With r2SCAN, we obtain for Zr2O3 (P-4m2) a density of 6.79 g/cm³, an energy above competing phases of 24 meV/atom, a cohesive energy of 7.36 eV/atom and a states at Fermi level of 0.13 per eV per atom.

With the study of a defect (r2SCAN+rVV10, against HSE06's band edges), we obtain for the point defect P_{S} in AlZn2LiS4 (Pc, no. 7) a defect's formation energy in mid-gap, under the growth that favours it of 1.04 eV.

Calculations on the (10-11) surface of KBe6I13 (R-3) with r2SCAN+rVV10 yield a surface energy of 0.2 J/m2.

Calculations on WBSe3 (P-3m1, no. 164) with HSE06 yield a computed least direct gap of 2.11 eV and a computed band gap with spin-orbit coupling of 1.63 eV.

With r2SCAN, we obtain for the (10-10) CuY3SiS7 surface (P63, no. 173) an ionization potential of 5.8 eV.

With r2SCAN, we obtain for AlAu2Ge3As (Pmma, no. 51) a density of 7.89 g/cm³, an energy above competing phases of 85 meV/atom, a cohesive energy of 3.67 eV/atom and a states at Fermi level of 0.15 per eV per atom.

Calculations on Co2Sc (P63/mmc, no. 194) (spin-restricted) with r2SCAN yield a formation energy of -0.1 eV/atom. As measured, Co2Sc (Fd-3m) has a formation enthalpy of -97.5 kJ/mol (give or take 0.022, by direct synthesis calorimetry).

Calculations on Nb9NaC6S6 (P31m, no. 157) with r2SCAN yield a density of 5.35 g/cm³, a cohesive energy of 6.50 eV/atom and a states at Fermi level of 0.466 per eV per atom.

Calculations on Al2Cu2TiSi3P8 (P-4, no. 81) with r2SCAN yield a formation energy of -0.4 eV/atom.

Calculations on NiCo2Nb2TiSi3 (P3m1, no. 156) with r2SCAN yield a volume of 14 Å³/atom.

Calculations on pyrite-type CdSe2 (Pa-3, no. 205) with r2SCAN+rVV10 yield a density of 6.13 g/cm³, an energy above competing phases of 21 meV/atom and a cohesive energy of 2.70 eV/atom.

Calculations on hexagonal InGaO3 (P63/mmc) with r2SCAN yield a magnetic moment of 0.0 μB/atom.

With HSE06+D3, we obtain for Mo3Nb2S8Cl2 (R3m, no. 160) a volume of 17 Å³/atom.

Calculations on HfTe3 (P21/m) with r2SCAN+rVV10 yield a density of 7.99 g/cm³, an energy above competing phases of 15 meV/atom, a cohesive energy of 4.27 eV/atom and a states at Fermi level of 0.30 per eV per atom.

With r2SCAN, we obtain for SnBa2As4 (I-42d, no. 122) a volume of 32 Å³/atom.

With r2SCAN, we obtain for MgPt3Al4 (R-3m) a bulk modulus of 138 GPa.

Calculations on Zr20Sb12N3I (P-31m, no. 162) with r2SCAN (remark: with spin-orbit coupling) yield an energy above competing phases of 66 meV/atom.

With r2SCAN+rVV10, we obtain for the (001) SbTe5 surface (P2/m, no. 10) a work function of 4.8 eV.

Calculations on Li2Te2O5 (P21) with r2SCAN yield a magnetic moment of 0.0 μB/atom.

With r2SCAN+rVV10, we obtain for MgPt2 (P-3m1) a magnetic moment of 0.0 μB/atom.

With r2SCAN, we obtain for Pt2CuAg (R-3m) a bulk modulus of 197 GPa.

With r2SCAN, we obtain for the (101) Ga5ZnZr2 surface (I4/mmm, no. 139) a surface energy of 1.4 J/m2.

With r2SCAN+rVV10, we obtain for CdP8N14 (Cmce, no. 64) a shear modulus of 93 GPa and a Young's modulus of 229 GPa.

Calculations on B-ditantalum pentoxide with DD-r2SCANH with spin-orbit coupling yield an excess of the least direct gap over the band gap by DD-r2SCANH of 0.22 eV.